Simulation summary

DFT-PBEsol predicts that Ge2W (I4/mmm) has a volume of 14.9 Å³/atom. DFT-PBEsol gives MnSe2Zn (C2/m) (biaxial ε∥ = -2%, (001) plane) a volume of 18.2 Å³/atom. PET-MAD-S 1.6 (machine-learned potential) predicts that 19H-CSi (P3m1) has a volume of 10.4 Å³/atom. When it is measured, the volume is 10.34 Å³/atom (diffraction). DFT-PBEsol predicts that double perovskite Ba2MgO6W (Fm-3m) (biaxial ε∥ = +1.6%, (001) plane) has a volume of 13.4 Å³/atom. Measurements on unstrained Ba2MgO6W (Fm-3m) find a volume of 13.32 Å³/atom (diffraction). rigid-ion Morse (force field) gives AlO3Sc (R3c) (biaxial ε∥ = -0.8%, (0001) plane) a volume of 9.9 Å³/atom. When unstrained AlO3Sc (Pnma) is measured, the volume is 9.30 Å³/atom (293 K, diffraction). PET-OMAD-S (machine-learned potential) gives Na2O (Pnma) (+1% strain applied along the [100] axis) a volume of 13.3 Å³/atom. In experiments on unstrained Na2O (Fm-3m), the volume is 14.25 Å³/atom (diffraction). DFT-PBE predicts that ordered In0.5Ga0.5Te (I4/mcm) (at 4 GPa, starting from the P4/ncc structure) has a volume of 27.5 Å³/atom. DFT-PBE predicts that PbPdRuZn (P4mm) (biaxial ε∥ = -1.6%, (001) plane) has a volume of 17.0 Å³/atom. PET-MAD-S 1.6+D3(BJ) (machine-learned potential) gives PbTe2Zn (P-4m2) a volume of 36.5 Å³/atom. DFT-PBEsol predicts that AgIn (Pm) (biaxial ε∥ = -1.6%, (001) plane) (remark: doubtful: the cells may differ in a second way, such as a distortion that only some of them made, so their differences needn't come from the stated change) has a volume of 20.1 Å³/atom. DFT-PBEsol predicts that CdH2Li (P4/mmm) has a volume of 11.5 Å³/atom. PW91 predicts that vacancy-ordered double perovskite Cs2PbCl6 (Fm-3m) (at 1.5 GPa) has a volume of 31.0 Å³/atom. In the lab, Cs2PbCl6 (Fm-3m) at ambient pressure shows a volume of 31.38 Å³/atom (diffraction). DFT-r2SCAN predicts that Ru3Rh (Pm-3m) has a volume of 13.6 Å³/atom. PET-OMat-S (machine-learned potential) gives BaMgO6ReSr (F-43m) (-1.5% strain applied along the [001] axis) a volume of 13.1 Å³/atom. MACE-MPA-0 (machine-learned potential) gives MnVZr (Imma) (+1.5% strain applied along the [010] axis) (remark: doubtful: it relaxed to a cell whose proportions differ from the given one's by over 8%) a volume of 15.5 Å³/atom. DFT-r2SCAN predicts that AlAu2InSb4 (P222) has a volume of 24.1 Å³/atom. EAM (force field) gives Fe3Ni2Pd (C2/m) (biaxial ε∥ = -1%, (001) plane) a volume of 11.9 Å³/atom. SevenNet-0 (machine-learned potential) gives KNaNb2O6 (R3) a volume of 14.7 Å³/atom. PBE+D3(BJ) predicts that Pt5SSe5Te4 (P3m1) has a volume of 21.0 Å³/atom. DFT-PBEsol predicts that H3KNb (Pm-3m) (biaxial ε∥ = +1%, (111) plane) has a volume of 12.2 Å³/atom. SevenNet-l3i5 (machine-learned potential) predicts that RuCoAl2 (P4/mmm) (-2.4% biaxial strain in the (001) plane) has a volume of 12.4 Å³/atom. PET-OMat-S (machine-learned potential) predicts that CaFe4O8Zn (R3m) has a volume of 11.8 Å³/atom. PET-OMAD-S (machine-learned potential) predicts that Mo5N6Zr (C2/m) (biaxial ε∥ = +1%, (010) plane) has a volume of 10.3 Å³/atom. DFT-PBEsol gives Sr2HfZrO6 (P4/mmm) (at 2.5 GPa) a volume of 13.7 Å³/atom. CHGNet 0.3.0 (machine-learned potential) predicts that CSi7 (P-43m) (biaxial ε∥ = -1.5%, (001) plane) has a volume of 17.1 Å³/atom. DFT-PBE predicts that ordered Si2.5Ge0.5N4 (Pm) (biaxial ε∥ = -1.5%, (001) plane) has a volume of 10.7 Å³/atom. PBE+D2 predicts that LiPd (P-6m2) has a volume of 13.3 Å³/atom. As measured, it has a volume of 13.85 Å³/atom (diffraction). DFT (LDA) predicts that Cu (Fm-3m) has a volume of 10.9 Å³/atom. In experiments on it, the volume is 11.81 Å³/atom (diffraction). DFT-PBEsol gives ordered GaP0.75As0.25 (Amm2) (+2.25% strain applied along the [100] axis) a volume of 21.0 Å³/atom. rev-vdW-DF2 predicts that BInN2 (P-6m2) has a volume of 12.8 Å³/atom. DFT-PBE gives Au3Ag2In2Sb3 (C2/m) a volume of 24.6 Å³/atom. DFT-PBE predicts that Ga2InN4Sc (Pm) (+3% strain applied along the [100] axis) has a volume of 13.6 Å³/atom.